Computed values

When unstrained CH7N7O4 (Pc) is measured, the volume is 9.59 Å³/atom (293 K, diffraction).
Task: estimate the HSE06+D3 result for CH7N7O4 [Pc] (-0.75% biaxial strain in the (001) plane).
Answer: mean atomic volume 9 Å^3/atom